tetragonal Au2ZnSnS4 [I-42m] by rev-vdW-DF2 (remark: doubtful: it includes the strain energy of another functional's geometry) → E_f -0.28 eV atom⁻¹
tetragonal FeCoNi [I4mm], under biaxial strain of +2% in the (100) plane, other dimensions fixed by DFT (LDA) → N(E) within ~0.2 eV of E_F 1.253 states/eV per atom, avg. Fermi velocity v_F 2.402 10⁵ m/s, spin polarization around the Fermi energy -67.98 %, largest atomic spin magnetic moment 2.546 μ_B
GeSSe, sheet by HSE06@PBE (remark: doubtful) → electron affinity χ 5.39 eV
tetragonal Cs2SnBrI5 [I4mm], under biaxial strain of +2.4% in the (001) plane, other dimensions fixed by PBE+D3 → computed lowest direct band-gap energy E_dir 0.146 eV [lab value: Cs2SnBrI5 (alloy, Fm-3m): optical gap 1.38 eV (film, UV-vis-NIR absorption edge)]
cubic MnO2 [Fd-3m], non-spin-polarized by DFT (PBEsol) → ΔE vs. FM start 1014 meV per Mn atom
tetragonal Mg3Zn2O5 [I4/mmm], under 20 GPa pressure by DFT (LDA) → average volume per atom 8.4 Å³/atom
wurtzite BP [P63mc] by PET-OMat-S (machine-learned potential) → Hill shear modulus 158.1 GPa, VRH Young's modulus 355.0 GPa, C11 381.2 GPa, C12 59.65 GPa, C13 23.62 GPa, C33 435.2 GPa [lab value: BP (F-43m): shear modulus 136 GPa, Young's modulus 324 GPa]
rhombohedral Li7TaO6 [R3] by MACE-MPA-0 (machine-learned potential) → average volume per atom 9.6 Å³/atom
InB5N5P [P3m1] by r2SCAN+D3(BJ) → E_f -0.21 eV atom⁻¹
rhombohedral Mo2CoPdSi2 [R-3m], same cell size and shape as Mo2CoNiSi2 by DFT (PBEsol) → nearest-neighbor distance averaged over all atoms 2.353 Å, mean Pd-site bond distance (CN = 8) 2.440 Å
rhombohedral CdZnTe2 [R3m], -2.25% (0001) biaxial strain by MACE-MPA-0 (machine-learned potential) → average volume per atom 32.2 Å³/atom
AgAl3 [Pm-3m] by DFT (PBEsol) → lowest Γ-point phonon frequency excluding acoustic modes (imaginary reported as negative) 96.82 1/cm
monoclinic AlTaO4 [C2/m], +4.5% [010] uniaxial strain, lateral dimensions fixed by DFT (PBE) → nearest-neighbor distance averaged over all atoms 1.892 Å, distance from aluminum to the closest atom in its first coordination shell 1.842 Å, distance from Al to its farthest first-shell neighbor 2.041 Å
Sn2FeTaO6 [P4/mmm] by DFT (PBE) (remark: not the ground state) → average volume per atom 12.8 Å³/atom
rhombohedral Mn5NiO8 [R-3m] by DFT (PBE) (remark: not the ground state; doubtful: the run may have ended in a false, metastable or unconverged electronic or spin state) → E_f -1.44 eV atom⁻¹
KAl2Ga [F-43m] by DFT (PBEsol) → computed band gap E_g 0.00 eV
ScAlO3 [R32] by DFT (PBE) → calculated density 3.864 g/cm^3, nearest-neighbor distance averaged over all atoms 1.971 Å, a 5.105 Å, lattice parameter c 13.70 Å, mean Sc-site bond distance (CN = 6) 2.122 Å [lab value: ScAlO3 (perovskite, Pnma): density 4.28 g/cm³]
ScGa3Al2N6 [Cm], +1.5% uniaxial strain along [100] by DFT (PBE) → a 11.99 Å, lattice constant b 3.225 Å, lattice parameter c 7.653 Å, calculated density 4.550 g/cm^3, nearest-neighbor distance averaged over all atoms 1.943 Å, distance from gallium to the closest atom in its first coordination shell 1.953 Å
PbSn4Se5 [I4/mmm], +0.75% uniaxial strain along [100] by DFT (PBEsol) → average volume per atom 26.8 Å³/atom
orthorhombic Ta3Mn3Sb2 [Pmm2] by DFT (PBE) → net magnetization 0.69 μB per atom
TiMoS2Te2 [P-6m2], -0.75% biaxial strain in the (0001) plane by DFT (LDA) → N(E) within ~0.2 eV of E_F 0.657 states/eV per atom, largest atomic spin magnetic moment 0.000 μ_B
tetragonal Ga2BC2 [I4/mmm] by MACE-MPA-0 (machine-learned potential) → E_f 0.58 eV atom⁻¹
orthorhombic Cd3Sn5S8 [Fmm2] by LAK → computed lowest direct band-gap energy E_dir 0.395 eV
triclinic BeMnFeNi [P1] by DFT (PBE) → average volume per atom 10.4 Å³/atom
tetragonal SiGe2C [P-4m2], [100] axis strained uniaxially by +1.5% by DFT (PBEsol) → lattice parameter c 5.138 Å, calculated density 4.654 g/cm^3, nearest-neighbor distance averaged over all atoms 2.150 Å, distance from germanium to the closest atom in its first coordination shell 2.083 Å, distance from Ge to its farthest first-shell neighbor 2.336 Å, average strain perpendicular to the loading direction -0.357 %
Pd2Si [I4/mmm] by PW91 (remark: doubtful: it includes the strain energy of another functional's geometry) → E_f -0.61 eV atom⁻¹ [lab value: Pd2Si (P-62m): formation enthalpy -240 kJ/mol (298 K)]
TiFeH2 [Cmmm], started as P2/m by MACE-MPA-0 (machine-learned potential) (remark: not the ground state) → average volume per atom 7.4 Å³/atom [lab value: TiFeH2 (P2/m): volume 7.78 Å³/atom (diffraction)]
cubic GaSn2 [Fm-3m], same cell size and shape as AgSn2 by MACE-MPA-0 (machine-learned potential) → C11 55.57 GPa, C12 47.76 GPa, C44 -12.04 GPa
orthorhombic CaPbTi2O6 [Pmm2] by SevenNet-0 (machine-learned potential) → lowest Γ-point phonon frequency excluding acoustic modes (imaginary reported as negative) 76.29 1/cm
tetragonal Ca6PAsCl6 [P4/mmm] by DFT (PBEsol) → lowest Γ-point phonon frequency excluding acoustic modes (imaginary reported as negative) 58.48 1/cm
trigonal Ag2CeAs2 [P-3m1] by DFT (PBE) → computed lowest direct band-gap energy E_dir 0.462 eV
tetragonal Sr2CuO2I2 [I4/mmm], [110] axis strained uniaxially by -2.4% by PBE+D3(BJ) → average strain perpendicular to the loading direction 0.798 %